TaW4 (I4/mmm) | EAM (force field) | volume 16 Å3/atom
Al2TaC3 (P-3m1), +2% (10-10) biaxial strain | r2SCAN meta-GGA | DOS within ~0.2 eV of E_F 0.275 states/eV per atom | ΔE vs. the undeformed cell 11.59 meV per atom | average in-plane stress (σ_xx + σ_yy)/2 (tensile > 0) 8.713 GPa
Y3AlN (Pm-3m) | r2SCAN meta-GGA | volume 22 Å3/atom
Zn3Cd2In2S8 (F222) | HSE06 hybrid DFT (remark: without LO-TO splitting) | highest phonon wavenumber at q = 0 (without LO–TO splitting) 336 1/cm
K2SnTaO6 (Fm-3m) | SevenNet-l3i5 (machine-learned potential) (remark: without LO-TO splitting) | highest phonon wavenumber at q = 0 (without LO–TO splitting) 841 1/cm
Cd4Zn2SeS3Te2 (C2), -3% (001) biaxial strain | r2SCAN meta-GGA | ΔE vs. the undeformed cell 9.057 meV per atom | average in-plane stress (σ_xx + σ_yy)/2 (tensile > 0) -1.862 GPa
Hf2ZrTi3N6 (C2/m), +0.8% uniaxial strain along [100] | r²SCAN+SOC | DOS within ~0.4 eV of E_F 0.387 states/eV per atom | ΔE vs. the undeformed cell 0.825 meV per atom | stress along the uniaxial loading direction (positive for tension) 3.126 GPa
InSbS3 (C2/m), -0.5% (100) biaxial strain | r²SCAN+rVV10 | theoretical lowest direct bandgap 1.563 eV
Cd4Zn3S6Se (R3m), at 2 gigapascals | r²SCAN0 | volume 22 Å3/atom
CdZn3Te4 (P-43m) | DFT (PBEsol) (remark: without LO-TO splitting) | highest phonon wavenumber at q = 0 (without LO–TO splitting) 177 1/cm
B3N2P (I-4m2), ε_[110] = -1.6%, uniaxial | r2SCAN meta-GGA | avg. transverse strain ε_T 0.291 %
MgCd2ZnTe4 (R3m) | DFT-LDA | formation energy per atom -0.5 eV/atom
trilithium arsenide (Li3As) (Pm-3n) | DFT (PBEsol) | volume 14 Å3/atom [expt.: Li3As (P63/mmc): volume = 16.27 Å³/atom (diffraction)]
Nb3S5Te (Cm) | r²SCAN+D3(BJ) | DOS within ~0.2 eV of E_F 0.915 states/eV per atom | Hill-averaged shear modulus G_H 27.26 GPa | isotropic Young's modulus in the Voigt–Reuss–Hill (VRH) scheme 68.35 GPa | Poisson's ratio (Voigt–Reuss–Hill average) 0.254
Ba4SrAu2S8 (I4/mmm) | r²SCAN+D4 | volume 27 Å3/atom
CaAgIn5 (P4/mmm) | r2SCAN meta-GGA | ρ 6.831 g/cm3 | ⟨d_NN⟩ 2.989 angstrom | lattice parameter along the a axis 4.824 angstrom | c 7.543 angstrom | mean distance between the silver site and the 8 closest atoms 2.880 angstrom
VTa4NbC6 (P3m1) | PET-MAD-S 1.6 (machine-learned potential) | volume 11 Å3/atom
Ru3Mo3Al2 (R32) | DFT (PBEsol) | elastic modulus C33 353.6 GPa | elastic modulus C44 116.7 GPa | Poisson's ratio (Voigt–Reuss–Hill average) 0.330 | polycrystalline P-wave velocity 6.290 km/s | polycrystalline transverse sound velocity 3.169 km/s | Debye temperature from elastic wave velocities 435.7 K
Al2S2Se (Imm2) | mTASK | hole effective mass (harmonic mean over directions) 0.864 m0
MnPd2 (Immm) | MACE-MPA-0 (machine-learned potential) (remark: not the ground state; without LO-TO splitting) | highest phonon wavenumber at q = 0 (without LO–TO splitting) 186 1/cm
ScTi3N4 (Pm-3m) | PBEsol+DMFT | largest paramagnetic-state d-shell local moment at long times 0.095 Bohr magnetons | maximum instantaneous local moment of a d shell 1.415 Bohr magnetons | quasiparticle mass enhancement factor m*/m_b 1.169
HfOsCoGa (F-43m), in the HfFeCoGa lattice | r2SCAN meta-GGA | softest optical mode frequency at q = 0 (negative if unstable) 215.4 1/cm
CaLaIr (P3m1) | DFT (PBEsol) (remark: doubtful) | room-temperature resistivity 59 μΩ·cm
PdAg7 (Fm-3m) | GFN1-xTB (tight binding) | incompressibility 117 GPa
HoCo3B2 (P6/mmm), +1.5% uniaxial strain along [11-20] | DFT (PBEsol) | maximum local spin moment 3.759 Bohr magnetons [expt.: unstrained HoCo3B2 (phase not stated): ordered moment = 5.08 μB (for Ho, 4.5 K, neutron diffraction)]
Ti2RuMoN4 (P-6m2) | DFT (PBEsol) | formation energy per atom -0.8 eV/atom
CaPtSn (P4/nmm) | r2SCAN meta-GGA | DOS within ~0.2 eV of E_F 0.555 states/eV per atom
H3SBr (R3m), ε_[1-100] = -1.5%, uniaxial | rVV10 | volume 15 Å3/atom
Nb2Mo2CN2 (Imm2) | optB88-vdW | volume 12 Å3/atom
Na2LiAg3C6 (R32), +0.75% uniaxial strain along [11-20] | r2SCAN meta-GGA | softest optical mode frequency at q = 0 (negative if unstable) 36.17 1/cm | one-third of the trace of the high-frequency dielectric tensor 3.571 | polarization-averaged long-wavelength refractive index 1.890
Ga2AlAs3 (I-4m2), at 1 gigapascals | PBEsol+D3 | theoretical E_gap 1.0 eV
InGa3P3Sb (R3m) | r²SCAN+SOC | formation energy per atom -0.3 eV/atom